DFT results

| crystal | symmetry | system | method | remark | result | experiment |
|---|---|---|---|---|---|---|
| Mg2ZnS2Se | I4mm | - | HSE06 | - | calculated E_gap 2.11 eV | - |
| BiF3(100) slab | Pnma, No. 62 | 16.3 Å thick film | HSE06 | - | average nearest-neighbor distance 2.176 Å; extent of the slab's atomic coordinates along the surface normal 15.58 Å; minimum nearest-neighbour distance 2.042 Å | - |
| Al8C3N4 | R-3m, No. 166 | sulfur dopant on a nitrogen site (S_{N}) (site 2 of 2), sublattice concentration 1/12 | HSE06 | doubtful: it includes the strain energy of another functional's geometry | ΔE_sub 2.31 eV | - |
| Pt6Y2P | R-3m, No. 166 | - | r2SCAN | - | volume per atom 17.4 Å³ per atom | - |
| NbZrHf2N4 | Pmm2, No. 25 | neutral nitrogen-site vacancy (V_{N}) (site 4 of 4), 32-atom supercell | r2SCAN+SOC | - | DOS near EF (about ±0.4 eV) 0.346 states/eV per atom | - |
| Ti8C4NO3 | R-3m | - | SevenNet-l3i5 (machine-learned potential) | - | C44 104.0 GPa; Poisson's ratio (Voigt–Reuss–Hill average) 0.282 | - |
| Zn2Ag7Ca3 | R-3m, No. 166 | - | PBEsol | - | DOS near EF (about ±0.4 eV) 0.467 states/eV per atom; G_VRH 21.54 GPa; E_Hill 58.85 GPa; C11 98.39 GPa; C12 60.29 GPa; C13 57.44 GPa | - |
| Zn2CdSeTe2(100) slab | I-4m2, No. 119 | 8.6 Å thick film | PBEsol+D3 | - | calculated min. direct gap 1.517 eV | - |
| Ti2ScLiO6 | R3, No. 146 | bismuth dopant on a titanium site (Bi_{Ti}) (6-fold site), sublattice concentration 1/8 | PBEsol | - | ΔE_sub 7.34 eV | - |
| Ga3NiBa(100) slab | I4mm, No. 107 | 4.4 Å thick film | r2SCAN+rVV10 | - | DOS near EF (about ±0.2 eV) 0.838 states/eV per atom | - |
| Mo2Rh3Co3 | P-6m2 | Mn substituting for Co, 1 in 9 | r2SCAN | - | DOS near EF (about ±0.4 eV) 0.713 states/eV per atom; spin polarization P close to the Fermi level -6.22 %; net spin magnetisation per cell 12.47 μ_B; largest local magnetic moment (spin contribution) 3.464 μ_B | - |
| Bi2MnGeS6 | R3, No. 146 | neutral sulfur-site vacancy (V_{S}) (2-fold site), 30-atom supercell | PBEsol+DMFT | not the ground state; doubtful: the cells may differ in a second way, such as a distortion that only some of them made, so their differences needn't come from the stated change | max. long-lived d moment (PM state) 4.634 μ_B; maximum instantaneous local moment of a d shell 4.676 μ_B | - |
| V3ScB8 | P6/mmm, No. 191 | neutral scandium-site vacancy (v_{Sc}), 48-atom supercell | HSEsol | - | DOS near EF (about ±0.4 eV) 0.240 states/eV per atom | - |
| AlGaIn4Sb6 | Pmm2, No. 25 | lead dopant on an indium site (Pb_{In}) (site 2 of 4), sublattice concentration 1/8 | HSE06 | - | DOS near EF (about ±0.4 eV) 0.394 states/eV per atom | - |
| YSeF(11-20) slab | P63/mmc, No. 194 | 9.9 Å thick film | HSE06 | - | IP 7.09 eV | - |
| Ti2FeSi2(100) slab | P4/mbm, No. 127 | 12.0 Å thick film | BEEF-vdW | - | net magnetic moment μ 0.25 Bohr magnetons per atom | - |
| wurtz-stannite SnCdCu2S4 | - | phosphorus dopant on a sulfur site (P_{S}) (site 2 of 3), 6.25% P doping | r2SCAN | - | length of lattice vector a 7.817 Å; lattice constant b 6.734 Å; c-axis length 6.449 Å; average nearest-neighbor distance at the 4-coordinate dopant site 2.355 Å; relative change in volume per atom 0.072 % | - |
| CuPd8Y3 | Cm, No. 8 | neutral carbon interstitial (C_{i}), vs. pure elements, 36 atoms/cell | optB88-vdW | doubtful: it includes the strain energy of another functional's geometry | formation enthalpy 1.14 eV | - |
| In2Zn3Se6 | R3, No. 146 | antimony dopant on a selenium site (Sb_{Se}) (site 1 of 4), sublattice concentration 1/18 | r2SCAN | - | length of lattice vector a 7.010 Å; c-axis length 20.21 Å; average nearest-neighbor distance at the 4-coordinate dopant site 2.648 Å; relative change in volume per atom 1.202 % | - |
| NiInF6(10-10) slab | R-3, No. 148 | 5.8 Å thick film | LDA | - | net magnetic moment μ 0.25 Bohr magnetons per atom | - |
| ordered YPt2Ge1.5Si0.5 | P-4m2, No. 115 | - | HSEsol | - | DOS near EF (about ±0.4 eV) 0.385 states/eV per atom | - |
| CuPt2Co2(110) slab | Imm2, No. 44 | 8.5 Å thick film | r2SCAN | - | DOS near EF (about ±0.2 eV) 0.641 states/eV per atom; spin polarization P close to the Fermi level -46.92 %; largest local magnetic moment (spin contribution) 2.189 μ_B | - |
| Ir2Si | Pnma, No. 62 | tin dopant on a silicon site (Sn_{Si}), sublattice concentration 1/8 | r2SCAN | - | length of lattice vector a 5.324 Å; lattice constant b 4.017 Å; c-axis length 7.743 Å; average nearest-neighbor distance at the 7-coordinate dopant site 2.612 Å; relative change in volume per atom 2.627 % | - |
| 3C-IrSrO3(100) slab | - | 5.6 Å thick film | PBEsol | - | vacuum work function 4.34 eV | IrSrO3 (orthorhombic perovskite, Pnma): work function = 5.3 eV (film, XPS secondary electron cut-off) |
| Mo2NbTiN4 | P-6m2, No. 187 | neutral molybdenum-site vacancy (V_{Mo}), vs. pure elements, 32 atoms/cell | MACE-MPA-0 (machine-learned potential) | - | formation enthalpy 1.54 eV | - |
| MgS2O7 | P-1, No. 2 | gold dopant on a magnesium site (Au_{Mg}) (site 1 of 2), sublattice concentration 1/4 | r2SCAN+D3(BJ) | - | calculated widest band gap in the vicinity of the Fermi level 3.104 eV; calculated energy gap between occupied and unoccupied states 1.306 eV | - |
| AlZnBaSi2 | I-4m2, No. 119 | cobalt dopant on a silicon site (Co_{Si}), 25% Co doping | PBEsol+DMFT | - | max. long-lived d moment (PM state) 0.256 μ_B; maximum instantaneous local moment of a d shell 1.353 μ_B | - |
| Zn3Mg4O7 | R-3m, No. 166 | indium dopant on a zinc site (In_{Zn}) (site 1 of 2), 11.1% In doping | PBEsol | doubtful | net spin magnetisation per cell 0.184 μ_B; largest local magnetic moment (spin contribution) 0.015 μ_B | - |
| TaMoCuAl8 | Cm | neutral Al vacancy (next to 8 Al, 2 Cu and 2 Ta), 33-atom cell | HSE06 | - | DOS near EF (about ±0.4 eV) 0.238 states/eV per atom | - |
| Sb2Se2Te | R-3m, No. 166 | phosphorus dopant on an antimony site (P_{Sb}), sublattice concentration 1/14 | rVV10 | - | ΔE_sub 0.73 eV | - |
| ordered TlTe0.5S1.5 | Pnma, No. 62 | zinc dopant on a thallium site (Zn_{Tl}), sublattice concentration 1/8 | TASK | doubtful | net spin magnetisation per cell 0.340 μ_B; largest local magnetic moment (spin contribution) 0.127 μ_B | - |
| NbNiP2 | P63/mmc, No. 194 | - | PBEsol | - | DOS near EF (about ±0.4 eV) 0.395 states/eV per atom | - |